Calculated properties

compound  space group  system  method  remark  result  experiment
O1 Ti2 Zr1  Cmmm, No. 65  neutral titanium monovacancy, 32-site supercell  r²SCAN  -  DOS near EF (about ±0.4 eV) 0.671 states/eV per atom  -
Zr2CN  R-3m  -  r2SCAN+rVV10  -  DOS near EF (about ±0.4 eV) 0.238 states/eV per atom  -
Pt1 Y2 Zn1  P4/mmm, No. 123  aluminum-on-zinc substitution, 1 of 8 replaced  r²SCAN  -  DOS near EF (about ±0.4 eV) 0.532 states/eV per atom  -
Au2Cu2In3Sn  P3m1  -  GGA-PBEsol  -  DOS near EF (about ±0.4 eV) 0.391 states/eV per atom  -
C3 Ge5  Cm, No. 8  -  GGA-PBE  -  DOS near EF (about ±0.4 eV) 0.136 states/eV per atom  -
Pt1 Se1 Te1  Cm, No. 8  bismuth-on-tellurium substitution (site 1 of 3), 1 of 9 replaced  LDA  -  DOS near EF (about ±0.4 eV) 0.356 states/eV per atom  -
C15 HfW2  Fd-3m, No. 227  sodium-on-hafnium substitution, 1 of 8 replaced  r²SCAN  -  DOS near EF (about ±0.4 eV) 0.586 states/eV per atom  -
L10 FeNi  P4/mmm, No. 123  -  GGA-PBE  -  DOS near EF (about ±0.4 eV) 0.702 states/eV per atom; DOS spin polarization near EF -37.47 %; largest local spin magnetic moment μ_spin 2.639 Bohr magnetons  FeNi (alloy, Fm-3m): ordered moment = 2.6 μB (for Fe, neutron diffuse scattering)
Ag1 In2 Na3  Fd-3m, No. 227  magnesium-on-silver substitution, 1 of 4 replaced  AM05  -  DOS near EF (about ±0.4 eV) 0.353 states/eV per atom  -
hcp indium metal  -  substitutional niobium dopant, 1 of 36 replaced  LDA  -  DOS near EF (about ±0.4 eV) 0.561 states/eV per atom  -
D022 niobium trialuminide  -  gallium-on-aluminum substitution (site 2 of 2), 1 of 27 replaced  r²SCAN  -  DOS near EF (about ±0.4 eV) 0.130 states/eV per atom  -
elemental silver  Fm-3m, No. 225  substitutional palladium dopant, 1 of 27 replaced  revPBE  doubtful: the k-mesh, or the interpolation on it, may be too coarse  DOS near EF (about ±0.4 eV) 0.331 states/eV per atom  -
ordered Ta0.75Nb0.25  Fm-3m, No. 225  -  r²SCAN  -  DOS near EF (about ±0.4 eV) 1.282 states/eV per atom  -
ordered ZrW0.5Mo0.5S4  P3m1, No. 156  -  RPBE  -  DOS near EF (about ±0.4 eV) 0.154 states/eV per atom  -
B1 La1 N1 Ni1  P4/nmm, No. 129  -  r²SCAN  -  DOS near EF (about ±0.4 eV) 0.390 states/eV per atom  -
TaMoSSe3  P3m1  neutral Ta vacancy, 24-atom cell  GGA-PBEsol  -  DOS near EF (about ±0.4 eV) 0.236 states/eV per atom  -
Al1 Ge1 Sr1  P-6m2, No. 187  -  GGA-PBEsol  -  DOS near EF (about ±0.4 eV) 0.405 states/eV per atom  -
La1 O6 Rb1 Ru2  P4/mmm, No. 123  neutral oxygen monovacancy (site 1 of 3), 30-site supercell  GGA-PBE  -  DOS near EF (about ±0.4 eV) 0.623 states/eV per atom; DOS spin polarization near EF -2.35 %  -
Co2 Ir1 Ta1  P4/mmm, No. 123  titanium-on-tantalum substitution, 25% Ti doping  GGA-PBEsol  -  DOS near EF (about ±0.4 eV) 0.887 states/eV per atom  -
As2 B1 In4 Sb3  Cm, No. 8  neutral antisite indium on the arsenic sublattice (site 2 of 2), 30-site supercell  r²SCAN  -  DOS near EF (about ±0.4 eV) 0.226 states/eV per atom  -
ordered Si2.5Ge1.5C  Cm, No. 8  -  r²SCAN  -  DOS near EF (about ±0.4 eV) 0.066 states/eV per atom  -
S3 Ta1 Te1 W1  P3m1, No. 156  neutral tungsten monovacancy, 24-site supercell  r2SCAN+rVV10  doubtful  DOS near EF (about ±0.4 eV) 0.524 states/eV per atom  -
C3 Hf1 N3 Ti5  Pm, No. 6  neutral carbon monovacancy (site 2 of 3), 24-site supercell  GGA-PBEsol  -  DOS near EF (about ±0.4 eV) 0.343 states/eV per atom  -
Al1 In2 P2 Sb1  P3m1, No. 156  tellurium-on-phosphorus substitution (next to 1 Al and 3 In), 1 of 8 replaced  GGA-PBEsol  -  DOS near EF (about ±0.4 eV) 0.179 states/eV per atom  -
Na1 O2 Ti1  R3m, No. 160  neutral oxygen monovacancy (3-fold site), 28-site supercell  r2SCAN+D3(BJ)  -  DOS near EF (about ±0.4 eV) 0.455 states/eV per atom  -
Cu4 K1 S3  P4/mmm, No. 123  neutral native potassium interstitial, 32-site supercell  vdW-DF2  doubtful  DOS near EF (about ±0.4 eV) 0.334 states/eV per atom  -
Mo1 S4 Ti1  P-6m2, No. 187  neutral antisite molybdenum on the titanium sublattice, 24-site supercell  PBE+D3(BJ)  -  DOS near EF (about ±0.4 eV) 0.342 states/eV per atom  -
molybdenum mononitride  P31c, No. 159  neutral nitrogen monovacancy (site 2 of 2), 48-site supercell  LDA  -  DOS near EF (about ±0.4 eV) 0.417 states/eV per atom  -
Au1 Nb6 Pt1  Pm-3, No. 200  -  r2SCAN+rVV10  -  DOS near EF (about ±0.4 eV) 1.038 states/eV per atom; shear modulus (VRH average) 85.06 GPa; Young's modulus (Voigt–Reuss–Hill average) 225.1 GPa; energy of mixing ΔE_mix (reference states: Nb3Au and Nb3Pt, both in space group Pm-3n) -3.015 meV/atom; VRH Poisson's ratio 0.323; longitudinal sound velocity vl (polycrystalline) 5.395 km s⁻¹  -
ordered SnS1.5Te0.5  P3m1, No. 156  -  r2SCAN+rVV10  -  DOS near EF (about ±0.4 eV) 0.226 states/eV per atom  -
NiAs-type SnCu  P63/mmc, No. 194  -  GGA-PBEsol  -  DOS near EF (about ±0.4 eV) 0.331 states/eV per atom  -
Heusler Ru2FeSi  -  gold-on-ruthenium substitution, 1 of 16 replaced  GGA-PBE  -  DOS near EF (about ±0.4 eV) 0.663 states/eV per atom; DOS spin polarization near EF 11.22 %; largest local spin magnetic moment μ_spin 3.083 Bohr magnetons  -